Calculated properties

[PBEsol] AlScYN3 (No. 156) (remark: doubtful: the gap is so narrow that the bands may be inverted): electron band mass = 0.27 m0
[MACE-MPA-0 (machine-learned potential)] SnZr2Hf2Se10 (No. 166) (remark: doubtful: it relaxed to a cell whose proportions differ from the given one's by over 8%; without LO-TO splitting): top zone-centre optical mode = 205 1/cm
[SevenNet-0 (machine-learned potential)] L12 MnPt3 (Pm-3m): volume per atom = 15.2 Å³/atom [observed: volume 14.83 Å³/atom (diffraction)]
[MACE-MPA-0 (machine-learned potential)] Nb2O5 (I4/mmm): volume per atom = 19.4 Å³/atom [observed: Nb2O5 (C2/c): volume 11.91 Å³/atom (diffraction)]
[PBE] rock-salt TiC (Fm-3m): bulk modulus B = 250 GPa [observed: bulk modulus 242 GPa (cubic, polycrystal, 293 K)]
[PBEsol] MnCo2Ge (Fm-3m): volume per atom = 11.3 Å³/atom
[MS2] defect chalcopyrite Ga2CdS4: calculated direct gap E_g,dir = 2.653 eV [observed: smallest direct gap 3.44 eV (optical absorption)]
[r²SCAN] GeTe (No. 186) (remark: doubtful: it includes the strain energy of another functional's geometry): ΔE relative to R3m = 156.3 meV/atom
[LDA] ordered Mg0.5Cd0.5Te (No. 156), +3% [11-20] uniaxial strain: a = 4.513 Å, c-axis lattice parameter = 7.341 Å, calculated density = 4.919 g/cc, mean nearest-neighbour (NN) spacing = 2.770 Å, min. Cd–1NN distance = 2.784 Å, longest Cd–X distance (X = first-shell neighbor) = 2.800 Å
[WC+SOC] TiS2, sheet, lattice fixed to that of SnS2: hole effective mass (harmonic mean over directions) = 0.157 m0
[LDA] omega-Ta: elastic stiffness coefficient c44 = -6.25 GPa
[PBE] NiCoB2 (No. 31), -0.5% [100] uniaxial strain: longest Co–X distance (X = first-shell neighbor) = 2.140 Å, mean transverse strain ε_trans = 0.166 %
[MACE-MPA-0 (machine-learned potential)] PdLaRbO3 (No. 44): volume per atom = 16.4 Å³/atom
[PBE] Sn2GeSi3Sb8 (No. 6): electronic DOS in a window of about ±0.4 eV centered on the Fermi energy = 0.293 states/eV per atom
[PBE] stannite SnZnAg2S4: a = 5.564 Å, c-axis lattice parameter = 12.17 Å, calculated density = 4.654 g/cc, mean nearest-neighbour (NN) spacing = 2.436 Å, min. Sn–1NN distance = 2.458 Å, longest Sn–X distance (X = first-shell neighbor) = 2.458 Å [observed: a = 5.786, c = 10.829 Å (pirquitasite, stannite type); SnZnAg2S4 (pirquitasite, I-4): density 4.822 g/cm³ (X-ray density, natural mineral)]
[PBEsol] Al3PAsSb (P3m1), on the lattice of Ga3PAsSb: G_H = 36.41 GPa, Hill-averaged Young's modulus = 93.47 GPa, elastic stiffness coefficient c11 = 127.0 GPa, elastic stiffness coefficient c12 = 46.57 GPa, elastic stiffness coefficient c13 = 40.53 GPa
[PBEsol] antifluorite K2O, -1.6% [111] uniaxial strain: volume per atom = 21.2 Å³/atom [observed: unstrained K2O (Fm-3m): volume 22.22 Å³/atom (diffraction)]
[PBEsol] collapsed tetragonal Fe2LaAs2: E_form = -0.74 eV atom⁻¹
[PBEsol] Al3PtCoRu (No. 99): electronic DOS in a window of about ±0.2 eV centered on the Fermi energy = 0.365 states/eV per atom, spin polarization around the Fermi energy = 4.51 %, highest spin magnetic moment among all atomic sites = 0.237 Bohr magnetons
[revPBE] ZrTi3O8 (Cm) (remark: doubtful): electron band mass = 2.39 m0
[LDA] RhMn3N (No. 221), pressure: 3 GPa: electronic DOS in a window of about ±0.2 eV centered on the Fermi energy = 1.213 states/eV per atom
[PBEsol] MoNiP2 (No. 194), +2.4% [0001] uniaxial strain, lateral dimensions fixed: electronic DOS in a window of about ±0.2 eV centered on the Fermi energy = 0.322 states/eV per atom, strain energy = 8.535 meV/atom, uniaxial stress (tension positive) = 8.188 GPa
[PBE0@PBE] wurtzite CdSe (No. 186): calculated bandgap energy = 2.20 eV [observed: band gap 1.8 eV (295 K)]
[HSE06@PBE] MgZn7S8 (P3m1), +3% biaxial strain in the (0001) plane: calculated direct gap E_g,dir = 3.025 eV